DFT results

DFT-HSE06 run on Cd1 S1 Se2 Zn2 (No. 8), ε_[100] = +2%, uniaxial finished: theoretical minimum vertical band gap = 2.042 eV
DD-r²SCANH run on Rh2O3(II)-type gallium sesquioxide, ε_[001] = +2%, uniaxial finished: theoretical minimum vertical band gap = 5.421 eV; vs measured: unstrained Ga2O3 (β, C2/m): smallest direct gap 4.9 eV (ARPES)
DD-r²SCANH run on YMoN3 (yttrium molybdenum nitride) (No. 63) finished: theoretical minimum vertical band gap = 1.978 eV
DFT-HSE06 run on MgZn2O3 (magnesium zinc oxide) (No. 156), +3% (0001) biaxial strain, out-of-plane dimension fixed finished: theoretical minimum vertical band gap = 2.682 eV; vs measured: MgZn2O3 (alloy, P63mc): band gap 3.99 eV (film, optical transmission)
HLE17 run on Pb5 S1 Te4 (No. 160) finished: theoretical minimum vertical band gap = 1.656 eV
DFT-HSE06 run on chalcopyrite silver thioaluminate, ε_[001] = +2%, uniaxial finished: theoretical minimum vertical band gap = 3.158 eV; vs measured: unstrained AgAlS2 (chalcopyrite, I-42d): band gap 3.13 eV
DFT-HSE06 run on Cs2CaTe2 (cesium calcium telluride) (No. 72) finished: theoretical minimum vertical band gap = 3.255 eV
DD-r²SCANH run on Ca2Sn3O8 (calcium tin oxide) (No. 12), ε_[010] = -1%, uniaxial finished: theoretical minimum vertical band gap = 6.128 eV
vdW-DF-C09 run on Al1 B3 N4 (No. 8), ε_[100] = +0.8%, uniaxial finished: theoretical minimum vertical band gap = 2.841 eV
AM05 run on Al1 B1 N1 P1 (No. 26), +3% (001) biaxial strain, out-of-plane dimension fixed finished: theoretical minimum vertical band gap = 0.749 eV
HLE16 run on CdHgZn2S4 (cadmium mercury zinc sulfide) (No. 8), ε_[010] = -0.75%, uniaxial finished: theoretical minimum vertical band gap = 2.222 eV
r²SCAN+rVV10 run on Br2 F1 La1 (No. 194), ε_[11-20] = -1.5%, uniaxial finished: theoretical minimum vertical band gap = 4.100 eV
DFT-PBEsol run on lead niobate (PbNb2O6) (No. 12), (001) biaxial strain, ε = +3% finished: theoretical minimum vertical band gap = 2.635 eV
r²SCANh run on Mg2CdZnSe4 (magnesium cadmium zinc selenide) (No. 115), (110) biaxial strain, ε = +1% finished: theoretical minimum vertical band gap = 2.700 eV
DFT-HSE06 run on Cd4Sn2SeTe5 (P3m1), on the lattice of Pb4Sn2SeTe5 finished: theoretical minimum vertical band gap = 1.216 eV
DFT (LDA) run on hafnium trisulphide (HfS3) (No. 11), strained +5.4% in shear between [100] and [010] finished: theoretical minimum vertical band gap = 0.696 eV; vs measured: HfS3 (monoclinic ZrSe3-type, P21/m): smallest direct gap 2.3 eV (nanostructure, UV-vis-NIR absorption)
DFT-HSE06 run on 2H-aluminum monophosphide, pressurized to 2 GPa finished: theoretical minimum vertical band gap = 3.384 eV; vs measured: AlP (zincblende, F-43m) at ambient pressure: smallest direct gap 3.58 eV (300 K)
r²SCAN0 run on Li2TiN2 (lithium titanium nitride) (No. 164) finished: theoretical minimum vertical band gap = 3.580 eV
vdW-DF-C09 run on Cs2Na2Mg4As3P (I4mm) finished: theoretical minimum vertical band gap = 0.855 eV
M08-HX run on InAl3Sb4 (indium aluminum antimonide) (No. 121) finished: theoretical minimum vertical band gap = 3.442 eV
evGW0@PBEsol run on α-bismuth sesquioxide (No. 14), (001) biaxial strain, ε = -0.8% finished: theoretical minimum vertical band gap = 3.533 eV; vs measured: unstrained Bi2O3 (β, tetragonal, P-421c): band gap 2.58 eV
r²SCAN+D3(BJ)-ATM run on As1 Cs2 F5 O1 (No. 107) finished: theoretical minimum vertical band gap = 4.263 eV
DFT-HSE06 run on BeCd2Te3 (beryllium cadmium telluride) (No. 9) finished: theoretical minimum vertical band gap = 2.346 eV
RS-DDH run on disodium disulfide (NaS) (No. 187) finished: theoretical minimum vertical band gap = 3.353 eV
WC run on Cs2NaIrF6 (cesium sodium iridium fluoride) (No. 225) finished: theoretical minimum vertical band gap = 2.109 eV
CAM-B3LYP run on Hf2 S1 Se3 (No. 2) finished: theoretical minimum vertical band gap = 3.706 eV; vs measured: Hf2 S1 Se3 (alloy, P-3m1): band gap 1.35 eV (300 K, optical absorption edge)
DFT-HSE06 run on BaZrWO6 (P312) finished: theoretical minimum vertical band gap = 4.946 eV, hole effective mass (harmonic mean over directions) = 1.102 m_0, polycrystalline shear modulus in the Voigt-Reuss-Hill approximation = 36.84 GPa, polycrystalline Young's modulus (Hill) = 97.48 GPa, elastic constant C11 = 210.6 GPa, elastic constant C12 = 116.6 GPa
DFT-HSE06 run on Al1 As3 In3 P1 (No. 25), pressurized to 2 GPa finished: theoretical minimum vertical band gap = 1.200 eV
MN15 run on Be1 P2 Si1 (No. 122) finished: theoretical minimum vertical band gap = 3.148 eV
DFT-HSE06 run on CaSn3O4 (calcium tin oxide) (No. 190) finished: theoretical minimum vertical band gap = 2.106 eV
r²SCANh run on strontium orthogermanate (Sr2GeO4) (No. 11), pressurized to 4 GPa finished: theoretical minimum vertical band gap = 5.514 eV
DFT-HSE06 run on CsNbCl6 (R-3), at 8 GPa finished: theoretical minimum vertical band gap = 3.279 eV